Calculated properties

Within PBEsol, In3Ga2Sb5 (space group #5) is found to have an average volume per atom of 32.1 Å3/atom.
A film with its surfaces parallel to the (110) planes of RhPd (about 8 Å thick ({100} on the underlying cubic axes)) was studied in PBEsol, where its electron work function equals 5.20 eV.
Mo2CoS4 (001) (space group #12) (5.4 Å film) was studied in r2SCAN, where its electron work function equals 5.18 eV.
Within rSCAN, an antimony-for-sulfur substitution in InGaSSe (space group #8) (1 in 9) is found to have a calculated largest gap near E_F of 0.712 eV and a calculated gap between the highest occupied and lowest unoccupied levels of 0.000 eV.
Within BLYP, the (110) surface of Li (space group Im-3m) (14.6 Å film) is found to have an electron work function of 2.75 eV. In experiments on Li (bcc, Im-3m), the work function is 2.9 eV (polycrystal, field emission).
W3Si2Ge4 (space group #42) was studied in PBE, where its formation enthalpy equals -0.05 eV/atom.
GeSi3C3Sn (space group Pm) was studied in PET-OMAD-S (machine-learned potential), where its average volume per atom equals 13.9 Å3/atom.
Within PBE, SnSi3CGe3 (010) (space group #8) (3.8 Å film) is found to have an E_surf of 0.61 J/m^2.
A 2D sheet of Mo2NbReS8 was studied in LDA (remark: doubtful: it includes the strain energy of another functional's geometry), where its mixing energy relative to isostructural MoReS4 and MoNbS4 sheets equals -131.2 meV atom⁻¹.
Within PBEsol, MoNiP (space group P-62m) is found to have an electronic density of states near the Fermi level (within about 0.4 eV) of 0.655 states/eV per atom.
Within SevenNet-0 (machine-learned potential), Pt3ZnS5O (space group #38) is found to have a maximum zone-centre phonon frequency ω_max of the modelled cell of 463.5 1/cm.
Ag substituting for Au in β-Ti3Au (space group Pm-3n) (1 in 8) was studied in PBEsol, where its electronic density of states near the Fermi level (within about 0.4 eV) equals 1.109 states/eV per atom.
Within PET-OMat-S (machine-learned potential), monoclinic silver carbonate (001) (14.8 Å film) is found to have an E_surf of 0.33 J/m^2.
Within r2SCAN, a (001) slab of neighborite (sodium magnesium fluoride) (10.7 Å film) is found to have a conduction band minimum below the vacuum level of 1.56 eV.
Within r2SCAN, wurtzite CdSe (space group P63mc) is found to have an average volume per atom of 28.9 Å3/atom. In the lab, CdSe (P63mc) shows a volume of 28.05 Å³/atom (diffraction).
Within MACE-MPA-0 (machine-learned potential), RhCo2 (space group #71) is found to have a Voigt–Reuss–Hill shear modulus of 104.0 GPa and a Hill-averaged Young's modulus of 267.4 GPa.